DFT results

PBEsol predicts that Al₅CoRu₄ (P4/mmm, #123) has a ρ(300 K) of 9.6 micro-ohm cm. mBEEF predicts that AuW (Cmme, #67) has a calculated E_gap of 0.00 eV. r²SCAN gives Hf2AlSi2 (C2/m) a unit-cell parameter a of 6.767 Å, a unit-cell parameter b of 7.752 Å, a c of 3.839 Å, a ρ_calc of 8.812 g/cm³, an average nearest-neighbor distance ⟨d_NN⟩ of 2.555 Å and a mean bond length at the Si site for 9-fold coordination of 2.668 Å. r²SCAN predicts that Al₆SbAs₅ (Cm, #8) has an E_form of -0.28 eV/atom. HSE06+D3 predicts that C3IN (P21/m) has a lowest zone-center optical phonon frequency (negative if imaginary) of 23.15 cm⁻¹. r²SCAN gives Ba2SrCaAg (P4/mmm) a ρ(300 K) of 44.4 micro-ohm cm. PET-OMAD-S (machine-learned potential) predicts that rhombohedral germanium telluride (uniaxial strain ∥ [112̄0]: +2%) has an orientation-averaged phonon thermal conductivity at 300 K of 5.084 W/m-K, a phonon thermal conductivity perpendicular to the c-axis at 300 K of 5.219 W/m-K, a κ_L,c(300 K) of 4.815 W/m-K and an orientation-averaged phonon thermal conductivity at 300 K for isotopically pure material of 5.202 W/m-K. When GeTe (rhombohedral, R3m) is measured, the thermal conductivity is 3.37 W/(m K) (polycrystal, 7.8e+20 carriers per cm³, 298 K, lattice part). When unstrained GeTe (R3m) is measured, the thermal conductivity is 4.4 W/(m K). r²SCAN predicts that NiZr₃O (Cmcm, #63) ((001)-plane biaxial strain: +1%) has a distance from Ni to its farthest first-shell neighbor of 2.685 Å and a strain perpendicular to the (001) plane of -0.685 %. AM05 gives MoVNb₂ (Fm3̄m, #225) (remark: without LO-TO splitting) a highest Γ-point phonon frequency of 261 cm⁻¹. HSE06 predicts that AuSr₂As (Fm3̄m, #225) has a calculated E_gap of 0.81 eV. PET-MAD-S 1.6 (machine-learned potential) predicts that Fr₂AsOCl₄F (I4mm, #107) has a largest normal-mode wavenumber at the simulation cell's Brillouin-zone center of 819.9 cm⁻¹ and a ΔE_mix vs. I4mm Fr₂AsOF₅ and I4mm Fr₂AsOCl₅ of 18.97 meV per atom. MACE-MPA-0 (machine-learned potential) predicts that GaAlSrB₂O₇ (R3, #146) has a B_0 of 88 GPa. HSE06 predicts that Pb2MgS3 (P-3m1) (on the lattice of Pb2CdS3) has a calculated E_gap of 1.20 eV. r²SCAN gives tantalum nitride (TaN) (P6̄2m, #189) ((0001)-plane biaxial strain: -0.8%) a volume of 11.2 A^3/atom. In experiments on unstrained TaN (P-62m), the volume is 11.34 Å³/atom (diffraction). HSE06+BSE gives PNO (I212121) a binding energy E_bind of the lowest momentum-direct exciton of 0.975 eV, an E_X (lowest bright state) of 6.258 eV and a real part of the complex refractive index at 589 nm with excitonic effects of 1.833. HSE06 predicts that LiMg₅ (P6̄2m, #189) (keeping the Mg₅Zn lattice) has a calculated E_gap of 0.00 eV.